compound  symmetry  case  experimental value  functional  remark  result
Al5P3N2  R3m  (11-20) surface, 7.2 Å film  -  DFT (PBEsol)  -  E_vac − E_VBM 5.31 eV
ordered Zr0.5Ti0.5O2  P21/m  neutral vacant oxygen site (Va_O) (site 3 of 4), 24-atom simulation cell, with respect to the elemental phases  -  revPBE  doubtful: it includes the strain energy of another functional's geometry  formation energy E_f 4.78 eV
Bi2Te3  R-3m  sheet, 2L  bulk Bi2Te3 (R-3m): smallest direct gap 0.18 eV  r²SCAN+D4  -  theoretical direct gap Eg,dir 0.771 eV
ordered In0.25Ga0.75Sb  P-43m  -  -  PET-OMat-S (machine-learned potential)  -  formation enthalpy -0.12 eV/atom
KFe2S3  Cmcm  -  -  PET-OMat-S (machine-learned potential)  -  formation enthalpy -0.72 eV/atom
CdZnO2  P3m1  neutral Cd-on-Zn antisite (site 3 of 3), 36-atom cell  -  DFT (PBEsol)  -  average outward breathing displacement of the defect's nearest neighbours 0.178 angstrom; greatest distance moved by any host atom 0.188 angstrom
gamma-GaSe  -  neutral vacant gallium site (Va_Ga) (site 1 of 2), supercell of 28 atoms  undoped GaSe (R3m): band gap 2.0 eV  vdW-DF-C09  -  theoretical widest DOS gap near the Fermi level EF 1.042 eV; theoretical HOMO-LUMO gap 0.000 eV
Na2ZnGeO4  C2/m  (010) surface, 7.6 Å film  -  HSE06@PBE  -  electron affinity χ 2.75 eV
Hf2SSe2Te  P3m1  neutral vacant selenium site (Va_Se) (site 1 of 2), 24-atom simulation cell, with respect to the elemental phases  -  r²SCAN+D3(BJ)  -  formation energy E_f 4.37 eV
WS2  -  V substituting for W in a sheet, 8.33% V  -  hybrid DFT (HSE06)  doubtful: the k-mesh, or the interpolation on it, may be too coarse  theoretical widest DOS gap near the Fermi level EF 1.724 eV; theoretical HOMO-LUMO gap 0.390 eV; cell spin magnetic moment 1 μ_B
YIn3  -  (111) film, about 10 Å thick, with Mg for the outermost In  -  DFT (PBE)  doubtful  density of states N(E) averaged over approximately EF ± 0.2 eV 0.786 states/eV per atom
SnPbI4  P2/m  -  -  SevenNet-l3i5+D3(BJ) (machine-learned potential)  -  V/N 41.0 Å^3/atom
Pb3SeTe2  P-3m1  -  -  DFT (PBE)  -  cell parameter a 4.560 angstrom; lattice parameter c 11.18 angstrom; calculated density 7.881 g/cm^3; average nearest-neighbor distance ⟨dNN⟩ 3.204 angstrom; smallest interatomic separation 3.138 angstrom
osbornite (TiN)  -  -  -  PW91  -  density of states N(E) averaged over approximately EF ± 0.4 eV 0.411 states/eV per atom
Li2Si  R-3m  cadmium dopant on a lithium site (Cd_Li) (11-fold site), on 1 of 16 sublattice sites  -  SCAN  -  density of states N(E) averaged over approximately EF ± 0.4 eV 0.189 states/eV per atom
α-Si3N4  -  neutral vacant nitrogen site (Va_N) (site 4 of 4), 28-atom supercell, N-rich conditions  -  PET-OMat-S (machine-learned potential)  -  formation energy E_f 4.89 eV